Computed values

Ca4NSbBr2 [I-4m2]
functional: PET-OMAD-S (machine-learned potential)
remark: without LO-TO splitting
highest Γ-point phonon frequency: 508 cm^-1

K2PtC2 [P-3m1]
functional: DFT-PBEsol
calculated energy gap: 0.86 eV

In4Al2P3Sb3 [P3m1], [0001] axis strained uniaxially by +0.75%
functional: DFT-r2SCAN
E_strained − E_unstrained: 0.569 meV per atom
uniaxial normal stress (compression negative): 0.786 GPa

NbSi2 [P6222], on the lattice of MoSi2
functional: DFT-PBEsol
DOS near E_F (about ±0.2 eV): 0.402 states/eV per atom
G_VRH: 175.0 GPa
E_Hill: 429.4 GPa
C11: 522.2 GPa
C12: 139.2 GPa
C13: 127.9 GPa
experiment: unstrained NbSi2 (P6222): shear modulus = 153.2 GPa (single crystal, resonant ultrasound spectroscopy), Young's modulus = 362 GPa; unstrained NbSi2 (P6422): C11 = 380.2 GPa (single crystal, resonant ultrasound spectroscopy), C12 = 75.9 GPa (single crystal, resonant ultrasound spectroscopy), C13 = 88.3 GPa (single crystal, resonant ultrasound spectroscopy)

SnSi7C4Ge4 [P3m1]
functional: GFN1-xTB (tight binding)
atomic volume: 17.0 Å³/atom

TaNbP2 [Pc], Pc ordered phase, 38% dissimilar pairs
functional: LAK
calculated energy gap: 0.00 eV

WMoO6 [P4mm], (001) plane strained biaxially by +1.2%
functional: PET-OMat-S (machine-learned potential)
E_strained − E_unstrained: 5.352 meV per atom
average in-plane stress (tensile positive): 4.976 GPa

HfTa2N3 [P-3m1]
functional: PET-MAD-S 1.6 (machine-learned potential)
formation energy from the elements: -1.31 eV/atom

Sn4GeSeTe4 [R3m], in the unit cell of Pb4GeSeTe4
functional: optB88-vdW
calculated E_g (direct): 0.356 eV

SnSi2O6 [C222], [010] axis strained uniaxially by +3%
functional: DFT-PBE
calculated energy gap: 3.29 eV

Sr2TiRuO6 [P4/mmm]
functional: PET-OMat-S (machine-learned potential)
atomic volume: 12.3 Å³/atom

MgCu3S3Se [Pm]
functional: PET-MAD-S 1.6 (machine-learned potential)
lowest zone-center optical phonon frequency (negative if imaginary): 64.36 cm^-1

BAlAsSb [Pmm2]
functional: DFT-PBEsol
remark: without LO-TO splitting
highest Γ-point phonon frequency: 556 cm^-1

BiInGa2O6 [R-3], R-3 order with 100% unlike pairs
functional: DFT (LDA)
electron effective mass: 0.77 m₀

NaNbS3 [R3c]
functional: DFT-PBE
formation energy from the elements: -0.91 eV/atom

iron thiophosphate [C2/m], +2.4% biaxial strain parallel to (001), zero out-of-plane strain
functional: optB88-vdW
remark: not the ground state
largest on-site spin moment: 3.313 μ_B
E_strained − E_unstrained: 10.52 meV per atom
average in-plane stress (tensile positive): 3.428 GPa
experiment: unstrained FePS3 (monoclinic layered, C2/m): ordered moment = 4.52 μB (single crystal, for Fe, 2 K, single-crystal neutron diffraction)

CaNi4O8 [R-3m], (0001) plane strained biaxially by -1.2%
functional: CHGNet 0.3.0 (machine-learned potential)
E_strained − E_unstrained: 1.874 meV per atom
average in-plane stress (tensile positive): -1.671 GPa

Nb3WO8 [Immm], -1.5% uniaxial strain along [010]
functional: DFT-PBE
DOS near E_F (about ±0.4 eV): 0.463 states/eV per atom

delafossite copper tantalum nitride [R-3m]
functional: WC
calculated E_g (direct): 0.814 eV

BiTeF [P63mc]
functional: DFT-HSE06
calculated E_g (direct): 1.764 eV

NbBGe2 [R3m]
functional: DFT-PBE
DOS near E_F (about ±0.2 eV): 0.336 states/eV per atom
⟨v_F⟩: 6.484 10⁵ m/s

CuPt-ordered In2AsSb
functional: MS2
remark: doubtful: it includes the strain energy of another functional's geometry
formation energy from the elements: -0.13 eV/atom

Mn2SSe [R-3m]
functional: DFT-PBE
largest on-site spin moment: 4.116 μ_B

ZrVC2 [R-3m], [11-20] axis strained uniaxially by -3.6%
functional: LDA (VWN)
DOS near E_F (about ±0.2 eV): 0.443 states/eV per atom
⟨v_F⟩: 3.981 10⁵ m/s

RhAl3 [Pm-3m], [111] axis strained uniaxially by +2%
functional: DFT-PBEsol
remark: without LO-TO splitting
highest Γ-point phonon frequency: 378 cm^-1

α-Zr [P63/mmc], -1.5% biaxial strain in the (10-10) plane
functional: PET-OMat-S (machine-learned potential)
E_strained − E_unstrained: 4.134 meV per atom
average in-plane stress (tensile positive): -1.884 GPa

H2SeO3 [P1]
functional: rev-vdW-DF2
electron effective mass: 1.18 m₀

In3AlSb4 [R3m]
functional: DFT-PBEsol
atomic volume: 33.3 Å³/atom

Tl3I2Br [P-6m2]
functional: MACE-MPA-0 (machine-learned potential)
remark: without LO-TO splitting
highest Γ-point phonon frequency: 119 cm^-1

silver hydrogen fluoride [R-3m]
functional: SevenNet-0 (machine-learned potential)
C44: 3.51 GPa
ν_VRH: 0.453
longitudinal acoustic velocity (polycrystalline average): 3.110 km s⁻¹
polycrystalline transverse sound velocity: 0.912 km s⁻¹
Debye temperature Θ_D from the average sound velocity: 127.0 K

indium(II) telluride, 2D form, isotropic in-plane strain of +1%
functional: DFT-PBE
remark: without LO-TO splitting
highest Γ-point phonon frequency: 192 cm^-1

L1₁-ordered PtCu, (0001) plane strained biaxially by +2%
functional: EAM (force field)
atomic volume: 13.1 Å³/atom